Calculated properties

formula & symmetry & system & theory & result & experiment \\
\hline
Co$_2$Ir$_2$PtRu & Pm & superlattice, 1/1 stacking & DFT (PBEsol) & electronic DOS in a window of about ±0.4 eV centered on the Fermi energy 1.206 states/eV per atom; DOS spin polarization near E$_F$ -9.87 %; largest atomic spin magnetic moment 1.475 μ_B & - \\
NiCoCuGe$_2$ & Pm & superlattice, 4/4 stacking & DFT (PBE) & electronic DOS in a window of about ±0.4 eV centered on the Fermi energy 0.578 states/eV per atom & - \\
Sn$_5$PbLaCa & Pmmm & superlattice, 2/2 stacking & DFT (PBE) & electronic DOS in a window of about ±0.4 eV centered on the Fermi energy 0.477 states/eV per atom & - \\
VMoS$_2$Se$_2$ & P3m1 & - & r2SCAN meta-GGA & electronic DOS in a window of about ±0.4 eV centered on the Fermi energy 0.164 states/eV per atom; DOS spin polarization near E$_F$ -25.96 %; largest atomic spin magnetic moment 1.047 μ_B & - \\
Co$_4$Fe$_2$ZnAl & P4/mmm & superlattice, 1/1 stacking & DFT (PBEsol) & electronic DOS in a window of about ±0.4 eV centered on the Fermi energy 0.664 states/eV per atom; DOS spin polarization near E$_F$ -20.72 %; largest atomic spin magnetic moment 2.695 μ_B & - \\
NiPtFePd & Pmmm & - & revPBE & electronic DOS in a window of about ±0.4 eV centered on the Fermi energy 0.903 states/eV per atom; DOS spin polarization near E$_F$ -53.71 %; largest atomic spin magnetic moment 3.224 μ_B & - \\
Ni & Fm-3m & - & WC & electronic DOS in a window of about ±0.4 eV centered on the Fermi energy 1.582 states/eV per atom; DOS spin polarization near E$_F$ -65.28 %; largest atomic spin magnetic moment 0.653 μ_B; Drude ħω_p (rms average over x, y and z) 7.004 eV; direction-averaged ρλ 4.079 10⁻¹⁶ Ω m² & ordered moment 0.6 μB (for Ni, reduced to saturation at 0 K), plasma energy 4.88 eV (Drude fit by eye to infrared optical constants); Ni (Fm-3m): product of resistivity and mean free path 18.3 10⁻¹⁶ Ω m² (film, 295 K, by Fuchs' model, Fuchs-Sondheimer fit of resistivity against thickness) \\
WVGe$_2$Si$_2$ & Cmmm & - & DFT (PBEsol) & electronic DOS in a window of about ±0.4 eV centered on the Fermi energy 0.344 states/eV per atom & - \\
ZrSnSe2S2 & Cmm2 & 2 + 2 superlattice & DFT (PBEsol) & electronic DOS in a window of about ±0.4 eV centered on the Fermi energy 0.216 states/eV per atom & - \\
Al$_2$Co$_4$WTi & P4/mmm & superlattice, 1/1 stacking & DFT (PBE) & electronic DOS in a window of about ±0.4 eV centered on the Fermi energy 0.683 states/eV per atom; DOS spin polarization near E$_F$ 37.56 %; largest atomic spin magnetic moment 0.942 μ_B & - \\
PtBaAs & P6$_3$/mmc & - & r2SCAN meta-GGA & electronic DOS in a window of about ±0.4 eV centered on the Fermi energy 0.525 states/eV per atom & - \\
α-chromium & - & - & DFT (PBEsol) & electronic DOS in a window of about ±0.4 eV centered on the Fermi energy 0.741 states/eV per atom; Drude ħω_p (rms average over x, y and z) 7.358 eV; direction-averaged ρλ 5.705 10⁻¹⁶ Ω m² & - \\
PdTiHfZrSi$_4$ & Pm & superlattice, 2/2 stacking & DFT-LDA & electronic DOS in a window of about ±0.4 eV centered on the Fermi energy 0.551 states/eV per atom & - \\
FeB-type hafnium monosilicide & Pnma & - & rev-vdW-DF2 & electronic DOS in a window of about ±0.4 eV centered on the Fermi energy 0.279 states/eV per atom & - \\
hexagonal iron telluride & - & - & r2SCAN meta-GGA & electronic DOS in a window of about ±0.4 eV centered on the Fermi energy 0.799 states/eV per atom; DOS spin polarization near E$_F$ -38.64 %; largest atomic spin magnetic moment 2.259 μ_B & FeTe (P4/nmm): ordered moment 2.3 μB (for Fe, approximate) \\
TiHfCN & P$\bar{6}$m2 & superlattice, 4/4 stacking & DFT-LDA & electronic DOS in a window of about ±0.4 eV centered on the Fermi energy 0.258 states/eV per atom & - \\